DFT results

Crystal; Symmetry; Case; experiment; Method; Remark; Result
Al3S2; #166; -; -; RPA@r²SCAN; -; enthalpy of formation -0.55 eV atom⁻¹
Ag2MnGaSe4; #39; -; -; r²SCAN; doubtful: it includes the strain energy of another functional's geometry; energy relative to the ordered I-4 structure 10.61 meV atom⁻¹
MnFe4Pd2Ni; #123; +2.4% strain along [100], no Poisson relaxation; -; TPSS; -; "DOS near EF (about ±0.2 eV) 0.733 states/eV per atom; spin polarisation in the vicinity of the Fermi level -52.87 %; largest single-site spin moment (m_max) 3.314 Bohr magnetons"
MoCo4Pt; #216; -; -; LDA; -; "single-crystal elastic constant C44 147.6 GPa; largest single-site spin moment (m_max) 0.584 Bohr magnetons; MAE per atom (> 0 for easy axis) 0.000 meV atom⁻¹; K_MCA (> 0 for an easy axis) 0.000 MJ/m³; orbital moment m_orb of the most strongly magnetic element 0.025 Bohr magnetons; Poisson's ratio νH in the Hill approximation 0.297"
C12H4N2Se2; #2; -; -; HSE06+D3; -; calculated direct band gap 1.282 eV
BiTe; P63/mmc; -; -; HSE12; -; calculated energy band gap 0.00 eV
Gd2CuO4; #139; -0.8% [100] uniaxial strain; -; optB86b-vdW+U+SOC; -; "DOS near EF (about ±0.2 eV) 0.100 states/eV per atom; largest single-site spin moment (m_max) 6.798 Bohr magnetons; magnitude of the largest atomic orbital magnetic moment 0.009 Bohr magnetons"
WMoRuCu; Pmm2; -; -; LDA+SOC; -; calculated energy band gap 0.00 eV
Ta2PdSb3; #115; -; -; LDA; -; DOS near EF (about ±0.2 eV) 0.648 states/eV per atom
B2PAs; #160; (10-10) biaxial strain, ε = -1.2%; -; WC; -; calculated direct band gap 2.784 eV
IF3; #2; -; -; r²SCAN+D3(BJ); -; enthalpy of formation -1.55 eV atom⁻¹
Ga3AlSe3S; P3m1; -; -; r²SCAN+D3(BJ); -; calculated energy band gap 1.40 eV
W; #194; -; -; HSE06; -; "DOS near EF (about ±0.2 eV) 0.675 states/eV per atom; mean Fermi velocity ⟨vF⟩ 6.176 10⁵ m/s; energy relative to the Pm-3n phase 516.5 meV atom⁻¹"
La3YIn4; #123; +4.5% [100] uniaxial strain; -; HSE06; -; DOS near EF (about ±0.2 eV) 0.351 states/eV per atom
wolframite InTaO4; #13; [100]–[010] shear strain: +1.5%; -; AM05; -; "strain energy per atom 0.579 meV atom⁻¹; σ_shear 0.999 GPa"
CO2; #136; at a pressure of 4 GPa; CO2 (Pa-3) at ambient pressure: volume 14.82 Å³/atom (150 K, diffraction); PET-MAD-S 1.6+D3(BJ) (machine-learned potential); -; volume per atom 11.4 A^3/atom